[PET-MAD-S 1.6 (machine-learned potential)] VWN2 (space group Imm2), -3% uniaxial strain along [100]: atomic volume = 9.2 Å3/atom
[PBEsol] Zr₄Si₃Ge (space group P2/m): atomic volume = 18.0 Å3/atom
[rVV10] WMo₃S₂Se₆ (space group P3m1): atomic volume = 20.6 Å3/atom
[PBEsol] CsHgBr3 (space group P63/mmc): atomic volume = 34.5 Å3/atom [experiment: CsHgBr3 (P32): volume = 37.04 Å³/atom (296 K, diffraction)]
[PET-OMat-S (machine-learned potential)] BaAgBi (space group P63/mmc), at 0.5 GPa: atomic volume = 33.7 Å3/atom [experiment: BaAgBi (P63/mmc) at ambient pressure: volume = 32.39 Å³/atom (diffraction)]
[PBE] Pd₆GeSi₂ (space group P-6), -1% strain applied along the [0001] axis: atomic volume = 14.8 Å3/atom
[SevenNet-0 (machine-learned potential)] In₃AlO₆ (space group R3), +1% biaxial strain parallel to (10-10): atomic volume = 12.1 Å3/atom
[PBEsol] InGa2AlO6 (space group R3), -2% uniaxial strain along [11-20]: atomic volume = 10.0 Å3/atom
[PET-OMat-S (machine-learned potential)] VBC (space group P-6m2): atomic volume = 7.7 Å3/atom
[PET-OMAD-S (machine-learned potential)] ZrSi₂N₄ (space group Cc): atomic volume = 10.7 Å3/atom
[Stillinger-Weber (force field)] Hg₂SSe (space group P3m1): atomic volume = 26.6 Å3/atom
[CHGNet 0.3.0 (machine-learned potential)] InGa₂N₃ (space group I-4m2), -2% biaxial strain parallel to (001): atomic volume = 12.8 Å3/atom
[PBEsol] BaEuNi₄P₄ (space group C2/m), +2.4% biaxial strain parallel to (100): atomic volume = 16.6 Å3/atom
[PET-MAD-S 1.6 (machine-learned potential)] LaIrPb₃ (space group I4mm): atomic volume = 27.9 Å3/atom
[Stillinger-Weber (force field)] Cd₂HgSe₃ (space group P3m1): atomic volume = 27.8 Å3/atom
[PBEsol] KO4Cl (space group F-43m): atomic volume = 17.6 Å3/atom [experiment: volume = 17.37 Å³/atom (diffraction)]
[GFN1-xTB (tight binding)] W₄S₇Se (space group Pm): atomic volume = 17.3 Å3/atom
[PET-OMAD-S (machine-learned potential)] ScAlN₂ (space group C2/m): atomic volume = 9.8 Å3/atom
[PBEsol] Mg₃SbBi (space group P3m1): atomic volume = 26.6 Å3/atom
[r2SCAN+D3(BJ)] NaCl-type lanthanum monoxide: atomic volume = 16.8 Å3/atom
[SevenNet-0 (machine-learned potential)] TiSiO4 (space group Cmmm), +0.8% biaxial strain in the (001) plane: atomic volume = 9.4 Å3/atom
[PBEsol] Li₂HfMoO₆ (space group R3), -0.8% biaxial strain parallel to (0001): atomic volume = 10.9 Å3/atom
[LDA] LiBr (lithium bromide) (space group I4/mmm): atomic volume = 22.0 Å3/atom [experiment: LiBr (Fm-3m): volume = 20.81 Å³/atom (diffraction)]
[PBE] GeSi2 (space group I-4m2), -1% uniaxial strain along [001]: atomic volume = 21.3 Å3/atom